Computed values

KCd4P3 [R-3m] (+3% (0001) biaxial strain) was studied in PET-OMAD-S (machine-learned potential), where its V/N equals 24.6 Å³/atom. In the lab, unstrained KCd4P3 (R-3m) shows a volume of 24.20 Å³/atom (200 K, diffraction).
Mo3Ag [P2/m] was studied in PET-MAD-S 1.6 (machine-learned potential), where its heat of formation equals 0.45 eV atom⁻¹.
SrZn3O4 [R-3m] was studied in PBEsol, where its heat of formation equals -1.63 eV atom⁻¹.
CoCuAl5 [Cm] (-1.2% uniaxial strain along [010]) was studied in r2SCAN, where its V/N equals 14.0 Å³/atom.
TaNb2C3 [P-6m2] was studied in PET-OMat-S (machine-learned potential), where its modulus of rigidity (Hill average) equals 94.67 GPa, its VRH-averaged elastic modulus E equals 254.2 GPa, its c11 equals 426.4 GPa, its c12 equals 176.1 GPa, its c13 equals 160.7 GPa and its c33 equals 588.9 GPa.
CdSnO2 [I4mm] (lattice fixed to that of MgSnO2) was studied in HSE06, where its computed band gap E_g equals 1.80 eV.
CaPbZrHfO6 [I-4] was studied in HSE06@PBE, where its computed band gap E_g equals 4.74 eV.
CdZnSi2O6 [R3] was studied in PBEsol, where its minimum optical phonon frequency ω_min at the Γ point (imaginary modes negative) equals 104.2 1/cm, its ⟨ε_∞⟩ equals 3.986, its orientationally averaged refractive index in the long-wavelength limit equals 1.996 and its optical birefringence (extraordinary minus ordinary) equals 0.085.
AlAs [P63mc] (on the lattice of AlP) was studied in PBE (remark: without LO-TO splitting), where its highest phonon wavenumber at q = 0 (without LO–TO splitting) equals 401 1/cm. In the lab, unstrained AlAs (zinc blende, F-43m) shows a highest zone-centre phonon of 363 cm⁻¹ (Raman).
beta-Mg3As2 [P-3m1] (+2% biaxial strain in the (10-10) plane) was studied in GW (G₀W₀@PBE), where its computed band gap E_g equals 1.30 eV. Experimentally, unstrained Mg3As2 (cubic, Ia-3) has a band gap of 2.6 eV.
Within EAM (force field), FeAl [Pm-3m] (+2% uniaxial strain along [001], other dimensions held) (remark: without LO-TO splitting) is found to have a highest phonon wavenumber at q = 0 (without LO–TO splitting) of 253 1/cm.
TiMoSi4 [F222] (+2% uniaxial strain parallel to [100]) was studied in rSCAN, where its electronic density of states near the Fermi level (within about 0.2 eV) equals 0.343 states/eV per atom.
Within r2SCAN+rVV10, Co2Au3In3 [P3m1] (under uniaxial strain of +3% in the [0001] direction, other dimensions fixed) is found to have an electronic density of states near the Fermi level (within about 0.2 eV) of 0.507 states/eV per atom, a spin polarization around the Fermi energy of -22.16 % and a maximum local spin moment of 2.059 Bohr magnetons.
ordered Ge0.5Si0.5O2 [Cmmm] (lattice fixed to that of SnSiO4) was studied in PBEsol (remark: without LO-TO splitting), where its highest phonon wavenumber at q = 0 (without LO–TO splitting) equals 710 1/cm.
Within r2SCAN+rVV10, MoVSn2Se8 [P2/m] (at a pressure of 6 GPa) is found to have an electronic density of states near the Fermi level (within about 0.4 eV) of 0.500 states/eV per atom.
Within r2SCAN, Ba3YFeO6 [R-3c] is found to have a total magnetic moment per atom of 0.46 μ_B/atom.
Within PBE+D3, a two-dimensional (2D) nanosheet of ordered In0.75Ga0.25S (ε_biax = -1% in plane) is found to have an effective mass of electrons of 0.28 mₑ.
C40 WAl2 was studied in LDA, where its electronic density of states near the Fermi level (within about 0.2 eV) equals 0.727 states/eV per atom.
rocksalt GeTe was studied in PBEsol, where its lattice parameter a equals 5.896 Å, its mass density equals 6.488 g/cm3 and its average distance from each atom to its closest neighbor equals 2.948 Å. Experimentally, it has a = 6.01 Å (β, rock-salt, high-temperature phase, stable above 630-700 K) and a density of 5.97 g/cm³ (NaCl type, solid at the melting point).
Within PBE+D3(BJ), ordered Mg0.5Hg0.5I2 [P-4m2] (-0.75% (001) biaxial strain) is found to have a V/N of 39.6 Å³/atom.
PbAl2HfO6 [R32] was studied in r2SCAN, where its effective mass of electrons equals 0.92 mₑ.
Y6ScInN8 [C2/m] was studied in PBEsol, where its V/N equals 13.7 Å³/atom.
CoPtNi6 [P4/mmm] was studied in MACE-MPA-0 (machine-learned potential), where its c44 equals 130.7 GPa, its Hill-averaged Poisson ratio equals 0.304, its polycrystalline longitudinal sound velocity equals 5.726 km s⁻¹, its polycrystalline shear wave velocity equals 3.040 km s⁻¹ and its Debye characteristic temperature from elastic data equals 446.6 K.
Within WC, FeCoNi [P2/m] (+1.6% uniaxial strain along [001]) is found to have a computed band gap E_g of 0.00 eV.
Within AM05, CuAl [Pm-3m] (lattice fixed to that of CuIn) is found to have a computed band gap E_g of 0.00 eV. In experiments on unstrained CuAl (C2/m), the band gap is 0 eV (metallic, no gap).
Within non-SCC DFTB (tight binding), SiC [Amm2] is found to have a minimum optical phonon frequency ω_min at the Γ point (imaginary modes negative) of 252.8 1/cm.
Within WC, Sr2HfSnO6 [P4/mmm] is found to have a V/N of 13.7 Å³/atom.
EuAl7Ge3 [R-3c] was studied in PBE+U, where its heat of formation equals 0.00 eV atom⁻¹.
Within Tersoff (force field), zincite (ZnO) (+3% (0001) biaxial strain, out-of-plane dimension fixed) is found to have a minimum optical phonon frequency ω_min at the Γ point (imaginary modes negative) of 157.7 1/cm.
Within PBEsol, ordered HgS0.5Se0.5 [Cm] (+1.2% (001) biaxial strain) is found to have a longest Se–X distance (X = first-shell neighbor) of 2.672 Å and an out-of-plane strain ε_⊥ for the (001) orientation of -1.555 %.
GaAlInB5N8 [Pm] was studied in GLLB-SC, where its direction-averaged hole mass m_h (harmonic mean) equals 1.005 mₑ.
Within PBE, ordered NiGe0.5Si0.5 [Pmc21] is found to have a heat of formation of -0.39 eV atom⁻¹.